First-principles data

Experiment gives AuZn3 (Pm-3n) a volume of 15.43 Å³/atom (diffraction).
Task: estimate the PET-MAD-S 1.6 (machine-learned potential) result for hexagonal AuZn3 (P63/mmc).
Answer: average volume per atom 14.9 A^3/atom

Measurements on AgMgSb (I-4c2) find a volume of 22.27 Å³/atom (diffraction).
Q: What does HSE give for beta-AgMgSb?
A: The average volume per atom is 22.3 A^3/atom.

Q: What does GGA-PBEsol give for Zn2HgO3 (R-3m)?
A: The average volume per atom is 11.9 A^3/atom.

In the lab, GeSe4Sr2 (Ama2) shows a volume of 28.70 Å³/atom (diffraction).
Q: What does PET-OMAD-S (machine-learned potential) give for gamma-GeSe4Sr2?
A: The average volume per atom is 28.1 A^3/atom.

Task: estimate the GGA-PBEsol result for perovskite AlCTi3 (+1.2% biaxial strain in the (001) plane).
Answer: average volume per atom 14.5 A^3/atom

Q: What does DFT-LDA give for double perovskite GeLa2MgO6 (+2% uniaxial strain along [11-20])?
A: The average volume per atom is 11.5 A^3/atom.

Q: What does PET-OMAD-S (machine-learned potential) give for orthorhombic In3Ni3Rh3ScY2 (Imm2)?
A: The average volume per atom is 16.6 A^3/atom.

When Mg2Si (Fm-3m) is measured, the volume is 21.22 Å³/atom (diffraction).
Task: estimate the N12 result for cubic Mg2Si (Fm-3m).
Answer: average volume per atom 19.9 A^3/atom

Measurements on FeB (Pnma) find a volume of 8.23 Å³/atom (300 K, diffraction).
Q: What does GGA-PBEsol give for FeB (P-6m2)?
A: The average volume per atom is 7.9 A^3/atom.

Task: estimate the optPBE-vdW result for YSc3S8 (P1).
Answer: average volume per atom 20.8 A^3/atom

Task: estimate the r²SCAN result for rhombohedral Cd3S2Se2Sn (R3m).
Answer: average volume per atom 22.6 A^3/atom

Task: estimate the DFT-LDA result for ZrSn2Se4Te2 (P3m1) (-0.75% biaxial strain in the (0001) plane).
Answer: average volume per atom 26.0 A^3/atom

Q: What does r2SCAN+rVV10 give for BeZn3Hg2S5Se (Cm)?
A: The average volume per atom is 20.8 A^3/atom.

Q: What does HSE give for CuNiSn (P42/mmc)?
A: The average volume per atom is 16.2 A^3/atom.

Q: What does PBEsol0 give for K2MgC2O6 (R-3m)?
A: The average volume per atom is 11.8 A^3/atom.

Task: estimate the PET-OMat-S+D3(BJ) (machine-learned potential) result for tetragonal ordered Rb0.5K0.5LiS (P4mm).
Answer: average volume per atom 21.6 A^3/atom